First-principles data

With HSE06, we obtain for Na2O in P-3m1, no. 164 a theoretical E_gap of 1.63 eV.

Calculations on copper-site iron in Al3Cu2NiZr3 in P31m, no. 157 (substitution level 1/6) with HSE06 yield an average DOS within approximately ±0.4 eV of the Fermi level of 0.412 states/eV per atom.

With PET-OMat-S (machine-learned potential), we obtain for Co5NiCu in R3m a shear modulus (VRH average) of 87.94 GPa, an isotropic Young's modulus in the Voigt–Reuss–Hill (VRH) scheme of 226.3 GPa, an elastic modulus C11 of 329.6 GPa, an elastic modulus C12 of 120.6 GPa, an elastic modulus C13 of 86.62 GPa and an elastic modulus C33 of 345.5 GPa.

With r²SCAN, we obtain for yttrium-site vanadium in ScY3O6 in R-3, no. 148 (substitution level 1/12) a total spin moment ms of the cell of 2 Bohr magnetons and a maximum spin magnetic moment on a single atom of 1.667 Bohr magnetons.

With MACE-MPA-0 (machine-learned potential), we obtain for Zn2Ni3W in P4/mmm, no. 123 a formation energy of -0.16 eV/atom.

With LDA, we obtain for Cd substituting for In (site 3 of 6) in In6AsSb5 in P1 (1 in 18) (remark: doubtful: it includes the strain energy of another functional's geometry) a ΔE_sub of 0.45 eV.

With LDA, we obtain for a neutral copper vacancy (next to 7 Al and 3 Cu) in Al7Cu5Zr in C2, no. 5 (26-atom host supercell, chemical potentials taken from the elemental phases) (remark: doubtful: it includes the strain energy of another functional's geometry) an E_form of 1.11 eV.

Measurements on AlNaP2S6 (Fdd2) find a = 8.04, b = 10.945, c = 20.88 Å (on the paper's own axes). Calculations on AlNaP2S6 in Fdd2, no. 43 with r²SCAN yield a lattice parameter a of 8.202 Å, a b lattice parameter of 11.03 Å and a c lattice constant of 20.85 Å.